Calculated properties

| Crystal | Space group | experiment | Theory | Remark | Volume [Å³/atom] |
|---|---|---|---|---|---|
| PdNi2AuIn6 | Pm, no. 6 | - | r²SCAN | - | 19.4 |
| MgZnSe2 | Cmmm, no. 65 | - | WC | - | 26.0 |
| Yb2CoNi3Si4 | C222, no. 21 | - | r²SCAN | doubtful | 14.8 |
| AgAl | P4/mmm | AgAl (R-3m): volume 17.18 Å³/atom (diffraction) | GGA-PBEsol | - | 16.4 |
| SrPd2In | R-3m, no. 166 | - | r²SCAN+SOC | - | 23.9 |
| Si2SeS | C2, no. 5 | - | r²SCAN+rVV10 | - | 25.0 |
| RhBiS | P213 | - | r²SCAN | - | 19.7 |
| B5P2AsBiSb | P1, no. 1 | - | HSE03 | - | 14.6 |
| HfPd4In3 | I4/mmm | - | GGA-PBEsol | - | 17.2 |
| HfZrAl | P63/mmc | - | rev-vdW-DF2 | - | 20.2 |
| Sn2Si3C4Ge | Imm2, no. 44 | - | r²SCAN | - | 14.2 |
| Rb2SrSn2Se4 | C2/m, no. 12 | - | r²SCAN | - | 33.4 |